| Crystal | Space group | expt. | Theory | Result |
|---|---|---|---|---|
| KNi2Se2 | I4/mmm | - | LDA | average DOS within approximately ±0.4 eV of the Fermi level 1.132 states/eV per atom |
| β-iron monoboride | Pnma, no. 62 | ordered moment = 1.1 μB (for Fe, 4 K, magnetisation) | PBE | average DOS within approximately ±0.4 eV of the Fermi level 0.783 states/eV per atom; spin polarization near the Fermi level -62.89 %; maximum spin magnetic moment on a single atom 1.197 Bohr magnetons |